Q: What does PBEsol on HSE06 bands + spin-orbit coupling give for zinc-blende ZnSe (F-43m)?
A: The electron mobility (directional average, 300 K) is 798.3 cm²/Vs, the electron mobility along the stress direction at room temperature is 798.3 cm²/Vs, the μn (⊥ stress, avg., 300 K) is 798.3 cm²/Vs, the one-third of the trace of the hole mobility tensor at room temperature is 77.41 cm²/Vs, the 300 K mobility of holes in the loading direction is 77.41 cm²/Vs and the average hole mobility perpendicular to the stress at room temperature is 77.41 cm²/Vs.
Experiment gives it an electron mobility of 540 cm²/(V s) (300 K, drift mobility, purest material) and a hole mobility of 28 cm²/(V s) (300 K, undoped).

Task: estimate the PET-OMAD-S (machine-learned potential) result for rock-salt rubidium chloride (Fm-3m, cubic) (under 1 GPa).
Answer: Hill shear modulus 9.00 GPa, Young's modulus E in the Hill approximation 23.70 GPa, elastic constant C11 50.74 GPa, elastic constant C12 6.85 GPa, elastic constant C44 4.46 GPa and VRH Poisson's ratio 0.316
Measurements on RbCl (NaCl structure, Fm-3m) at ambient pressure find a C11 of 36.34 GPa (single crystal, 298 K, adiabatic, ultrasonic). Measurements on RbCl (cubic, Fm-3m) at ambient pressure find a Young's modulus of 21 GPa (polycrystal, 293 K) and a C12 of 6.2 GPa (298 K). Measurements on RbCl (rock salt, Fm-3m) at ambient pressure find a shear modulus of 7.61 GPa (298 K, Hill average from single-crystal stiffnesses, ultrasonic pulse), a C44 of 4.7 GPa (single crystal) and a Poisson's ratio of 0.296 (300 K, Hill average of single-crystal elastic constants, resonance).

Task: estimate the GGA-PBEsol result for hcp Ag (P63/mmc).
Answer: density ρ 10.75 g/cm³, average nearest-neighbor distance 2.853 Å, cell parameter a 2.853 Å, lattice parameter c 4.728 Å and avg. NN distance at the Ag site (12 neighbors) 2.867 Å
Experimentally, it has a = 2.93, c = 4.79 Å (diffraction). Experimentally, Ag (Fm-3m) has a density of 10.5 g/cm³ (bulk).

Task: estimate the RPBE+D3 result for stishovite (silicon(IV) oxide).
Answer: calculated bandgap 5.16 eV
Experimentally, SiO2 (P42/mnm) has an optical gap of 8.75 eV (single crystal, 290 K, optical absorption threshold).

Task: estimate the PET-OMAD-S (machine-learned potential) result for cubic TiHf3N4 (Pm-3m, cubic).
Answer: Hill shear modulus 155.7 GPa, Young's modulus E in the Hill approximation 386.4 GPa, highest Γ-point phonon frequency of the simulation cell 538.0 1/cm, E_mix (ref. TiN and HfN, both Fm-3m) 16.69 meV/atom, VRH Poisson's ratio 0.241 and longitudinal wave speed cL in a polycrystal 6.120 km/s

Q: What does GGA-PBEsol give for rhombohedral In2Li3 (R-3m, rhombohedral)?
A: The electrical resistivity at 300 K is 11.5 uOhm cm.

Task: estimate the GGA-PBEsol result for α-GeTe (R3m) (-1% biaxial strain in the (0001) plane).
Answer: lowest q = 0 optical phonon frequency ν_opt (minus sign if imaginary) 89.78 1/cm

Task: estimate the MEAM (force field) result for V (Im-3m) (+1% uniaxial strain along [001]).
Answer: volume 14.0 Å3/atom
Measurements on unstrained V (Im-3m) find a volume of 13.82 Å³/atom (diffraction).

Q: What does GGA-PBEsol give for antifluorite Mg2Ge (Fm-3m)?
A: The compression modulus is 53 GPa.
Measurements on it find a bulk modulus of 54.6 GPa (single crystal, from measured single-crystal elastic constants).

Q: What does BLYP give for cubic boron monoarsenide (F-43m, cubic) (ε_biax = -0.8% in the (111) plane)?
A: The directionally averaged hole effective mass (harmonic mean) is 0.238 m0, the strain energy per atom is 1.964 meV/atom and the average of the two in-plane principal stresses (tension taken as positive) is -2.680 GPa.

Q: What does rev-vdW-DF2 give for tetragonal TiRhRuTa (P4mm, tetragonal)?
A: The volume is 15.1 Å3/atom.

Q: What does GGA-PBEsol give for cubic barium difluoride (under 10 GPa) (remark: doubtful)?
A: The directionally averaged hole effective mass (harmonic mean) is 2.968 m0.

Q: What does PW91 give for hexagonal lanthanum oxysulphide (P-3m1, trigonal)?
A: The directionally averaged hole effective mass (harmonic mean) is 1.593 m0.

Task: estimate the r²SCAN result for hexagonal HfMoNbC (P-6m2, hexagonal).
Answer: heat of formation -0.23 eV per atom

Q: What does GGA-PBEsol give for bcc elemental tantalum?
A: The electron-phonon coupling constant λ is 0.942 and the electronic mean free path ℓ at room temperature is 3.710 nm.
Measurements on Ta (Im-3m) find an electron–phonon coupling constant of 0.69 (tunnelling).

Q: What does GGA-PBEsol give for rock-salt lutetium monosulfide (remark: doubtful)?
A: The electrical resistivity at 300 K is 21.0 uOhm cm.

Task: estimate the PET-OMAD-S (machine-learned potential) result for tetragonal ZnCd2Te3 (I-4m2, tetragonal).
Answer: compression modulus 43 GPa

Task: estimate the PET-OMAD-S (machine-learned potential) result for scheelite-type barium tungsten oxide (I4_1/a, tetragonal).
Answer: elastic constant C44 26.23 GPa, highest Γ-point phonon frequency of the simulation cell 909.5 1/cm, VRH Poisson's ratio 0.321, longitudinal wave speed cL in a polycrystal 3.797 km/s, S-wave velocity of the polycrystalline material 1.950 km/s and Debye temperature from elastic wave velocities 255.2 K

Q: What does PET-OMat-S (machine-learned potential) give for TiMoN2 (P-6m2) (remark: without LO-TO splitting)?
A: The highest-frequency Γ mode without LO–TO splitting is 623 1/cm.

Task: estimate the r²SCAN result for tetragonal Al2RhIr (P4/mmm, tetragonal).
Answer: E_mix (ref. IrAl and RhAl, both Pm-3m) -3.093 meV/atom

Task: estimate the HSE result for tetragonal ZnBeS2 (P-4m2, tetragonal).
Answer: calculated bandgap 4.08 eV

Task: estimate the GGA-PBEsol result for tetragonal Al2GaScN4 (P4mm, tetragonal) (uniaxial [001] strain of +1%).
Answer: volume 9.4 Å3/atom

Q: What does GGA-PBE give for cubic Mo2WTa (F-43m, cubic)?
A: The DOS near EF (about ±0.2 eV) is 0.438 states/eV per atom and the average electron speed at the Fermi level is 7.244 10⁵ m/s.

Q: What does GGA-PBEsol give for cubic LiNa7Se4 (P-43m, cubic)?
A: The compression modulus is 26 GPa.